Computed values

| crystal | space group | case | lab value | method | remark | bulk elastic modulus [GPa] |
|---|---|---|---|---|---|---|
| In2BP3 | P3m1 | - | - | MACE-MPA-0 (machine-learned potential) | - | 72 |
| B1 yttrium mononitride | - | - | - | MACE-MPA-0 (machine-learned potential) | - | 158 |
| ordered InTe₀.₅Se₀.₅ | R3m, rhombohedral | - | - | PET-OMat-S+D3(BJ) (machine-learned potential) | - | 25 |
| Pb₂TiNbO₆ | P4/mmm, tetragonal | - | - | SevenNet-l3i5 (machine-learned potential) | - | 161 |
| Laves phase RbBi₂ | - | - | - | r2SCAN | - | 31 |
| elemental antimony | Im3̄m, cubic | - | Sb (R-3m): bulk modulus 42 GPa (298 K) | PBE | - | 63 |
| L12 TaIr3 | Pm-3m | - | - | r²SCAN+rVV10 | - | 361 |
| Ge7Si3 | Imm2 | - | - | SevenNet-l3i5 (machine-learned potential) | - | 75 |
| ReSTe | F-43m | - | - | PBEsol | - | 81 |
| YInN2 | R-3m | - | - | SevenNet-l3i5 (machine-learned potential) | - | 169 |
| Cd₃BeZnSeTe₄ | C222, orthorhombic | - | - | PET-OMat-S (machine-learned potential) | - | 42 |
| RbO₄I | F4̄3m, cubic | - | - | AM05 | - | 9 |
| ordered Pd₂Ge₀.₅Si₀.₅ | C2/m, monoclinic | - | - | MACE-MPA-0 (machine-learned potential) | - | 140 |
| ordered In₀.₅Al₀.₅P₀.₅Sb₀.₅ | R3m, rhombohedral | at 3 GPa | - | PBEsol | - | 72 |
| MnFePdNi9 | P4mm | - | - | PET-OMat-S (machine-learned potential) | - | 181 |
| HfSSe | P3m1, trigonal | - | - | rev-vdW-DF2 | - | 36 |
| gallium(III) phosphide | - | on the lattice of GaAs | unstrained GaP (F-43m): bulk modulus 89.3 GPa | PBE | - | 39 |
| HfAlB₄ | Pmmm, orthorhombic | - | - | PET-OMat-S (machine-learned potential) | - | 199 |
| wurtzite cadmium(II) oxide | P6₃mc, hexagonal | - | CdO (Fm-3m): bulk modulus 150 GPa (powder, high-pressure X-ray diffraction) | LDA | - | 114 |
| WMoSe4 | P-6m2 | - | - | r²SCAN+rVV10 | - | 51 |
| NbMo3N4 | P-6m2 | - | - | PET-OMat-S (machine-learned potential) | - | 345 |
| L12 Pt3Mn | Pm-3m | on the lattice of Pt3Zn | - | PBE | - | 215 |
| face-centered cubic ruthenium metal | - | - | Ru (hcp, P63/mmc): bulk modulus 320.8 GPa | r2SCAN | - | 334 |
| In₄GaAlSb₆ | Pm, monoclinic | - | - | PET-OMat-S (machine-learned potential) | - | 38 |
| CSi₇ | Pm, monoclinic | - | - | PBE | - | 100 |
| indium(II) sulfide | Pnnm, orthorhombic | - | - | MACE-MPA-0 (machine-learned potential) | doubtful: it relaxed to a cell whose proportions differ from the given one's by over 8% | 30 |
| AuFeMn₂O₆ | R3, rhombohedral | - | - | SevenNet-l3i5 (machine-learned potential) | - | 150 |
| ZrWC₂ | P4/mmm, tetragonal | - | - | PET-OMat-S (machine-learned potential) | - | 273 |
| cadmium pyroantimonate | C2/m, monoclinic | - | - | PET-MAD-S 1.6 (machine-learned potential) | - | 92 |
| NbGe₂Sb | R3m, rhombohedral | - | - | PET-OMat-S (machine-learned potential) | doubtful: it relaxed to a cell whose proportions differ from the given one's by over 8% | 65 |
| NbP | I41md | - | bulk modulus 207 GPa (synchrotron XRD in a diamond anvil cell) | PBEsol | - | 202 |
| PdS | Fm-3m | - | - | MACE-MPA-0 (machine-learned potential) | - | 113 |